Measurements on LuFeO3 (Pnma) find a volume of 10.94 Å³/atom (diffraction).
Task: estimate the rev-vdW-DF2 result for orthorhombic LuFeO3 (Pnma).
Answer: atomic volume 10.9 A^3/atom